Task: estimate the DD-r2SCANH result for indium oxide (Pbcn).
Answer: calculated lowest direct bandgap 3.307 eV
In experiments on In2O3 (Ia-3), the band gap is 2.6 eV.

Task: estimate the r2SCAN+D4 result for In<sub>2</sub>MgSeS<sub>3</sub> (P1).
Answer: calculated lowest direct bandgap 2.252 eV

Q: What does GW (G0W0@HSE06) give for Mg<sub>2</sub>GeSiP<sub>4</sub> (I-4)?
A: The calculated lowest direct bandgap is 2.408 eV.

Task: estimate the SCAN result for ordered Sc<sub>0.5</sub>Al<sub>0.5</sub>N (P-4m2) (-2% biaxial strain in the (001) plane).
Answer: calculated lowest direct bandgap 3.416 eV

Q: What does HSE06 give for RhKSSe (R3m)?
A: The calculated lowest direct bandgap is 2.221 eV.

Q: What does evGW0@r2SCAN give for CsI<sub>2</sub> (C2/m)?
A: The calculated lowest direct bandgap is 3.498 eV.

Q: What does HSE06 give for cadmium tin phosphide chalcopyrite?
A: The calculated lowest direct bandgap is 1.183 eV.
Measurements on it find a band gap of 1.17 eV.

Task: estimate the LDA result for IBrCl<sub>2</sub> (P-1) (at 4 GPa).
Answer: calculated lowest direct bandgap 0.960 eV